[r2SCAN meta-GGA] Tb2Ru3Si5 (Ibam): energy of formation = -0.90 eV/atom
[r2SCAN+U] BaSr2VF8 (No. 10): bulk modulus = 70 GPa
[HSE06 hybrid DFT] Tl2SrUF8 (Pmmm): sizes of the largest moments within atomic spheres (U) = 1.69 μB
[HSE06 hybrid DFT] Rb3MnCl6 (P21/c): sizes of the largest moments within atomic spheres (Mn) = 3.75 μB
[r2SCAN meta-GGA] Pt2Cu5Au (No. 139): shear modulus = 59.8 GPa, Young's modulus = 162 GPa, Poisson ratio = 0.36, density = 14.1 g/cm³, hydrostatic bulk modulus = 187 GPa, universal anisotropy index = 1.3
[r2SCAN meta-GGA] Mg2VSbO6 (No. 146): bulk modulus = 186 GPa
[r2SCAN+rVV10] AgTe2Se (R3m): reflectance (450 nm) = 84 %, reflectance (550 nm) = 84 %, reflectance (633 nm) = 83 %, reflectance (650 nm) = 83 %
[r2SCAN+rVV10 shifted to the HSE06 gap] C18H12F2O6 (No. 14): refractive index at long wavelengths = 1.71, electronic permittivity = 2.92, refractive index at 589 nm = 1.74, birefringence at long wavelengths = 0.268, birefringence at 589 nm = 0.291, Abbe number = 30
[r2SCAN meta-GGA] HfCrZn11 (No. 12): states at the Fermi level = 0.25 per eV per atom
[r2SCAN+U] FeAsO4 (ferric arsenate) (No. 2): energy of formation = -1.54 eV/atom; vs measured: FeAsO4 (P21/c): formation enthalpy -899 kJ/mol (298.15 K, calorimetry)
[r2SCAN meta-GGA] wurtzite gallium nitride: distance to the next valence band = 0.00 eV
[r2SCAN+rVV10] Ni2HfTe3 (No. 11): energy of formation = -0.55 eV/atom
[r2SCAN meta-GGA] LuNiSi2 (No. 63): reflectance (450 nm) = 46 %, reflectance (550 nm) = 50 %, reflectance (633 nm) = 45 %, reflectance (650 nm) = 45 %
[r2SCAN meta-GGA] Ti8Sn2C3N3 (P-3m1): width of hyperbolic range = 0.00 eV, mean interband ε2 from 800 to 2500 nm = 40
[r2SCAN+rVV10] Au3SnBi2 (No. 63): width of hyperbolic range = 0.00 eV, mean interband ε2 from 800 to 2500 nm = 48
[r2SCAN meta-GGA] La3Mg2Zn (No. 65): interband ε2 (3 eV) = 8.9, interband ε2 (5 eV) = 5.1
[r2SCAN+U+rVV10] RbMnInI4 (No. 11): electrons per atom (filled shells, Rb 4p) = 6.0, band centre from the valence band top (filled shells, Rb 4p) = -10.34 eV, electrons per atom (filled shells, Mn 3d) = 5.3, band centre from the valence band top (filled shells, Mn 3d) = -3.76 eV, electrons per atom (filled shells, In 5s) = 2.0, band centre from the valence band top (filled shells, In 5s) = -2.52 eV
[r2SCAN meta-GGA] AlTi4S8 (No. 166): field gradient Vzz (Al) = 0.29 ×10²¹ V/m², field gradient's asymmetry (Al) = 0.08, quadrupole coupling size (Al) = 1.03 MHz, highest NQR line (Al) = 0.309 MHz
[r2SCAN+U] LiMnCl3 (R-3): electron density of states mass = 9.7 m_e, effective density of conduction states at 300 K = 7.5e+20 per cm³, distance to the next conduction band of its spin = 0.00 eV, hole mass = 5.3 m_e, hole density of states mass = 9.6 m_e, effective density of valence states at 300 K = 7.5e+20 per cm³
[r2SCAN meta-GGA] V12Fe3Ni (No. 47): states at the Fermi level per eV per atom of its element (V 3d) = 0.62, states at the Fermi level per eV per atom of its element (Fe 3d) = 0.62, states at the Fermi level per eV per atom of its element (Ni 3d) = 0.45
[r2SCAN meta-GGA] MgPt2Au8 (No. 12): volume = 16.9 Å³/atom
[r2SCAN meta-GGA] SrZn5 (No. 62): colour CIELAB (L*) = 83, colour CIELAB (a*) = -1, colour CIELAB (b*) = -1, colour CIELAB (C*) = 1
[r2SCAN meta-GGA] La5Ag2Ga2 (Cmce): energy of formation = -0.39 eV/atom
[r2SCAN meta-GGA] V4GaC2Sb (No. 187): bulk modulus = 161 GPa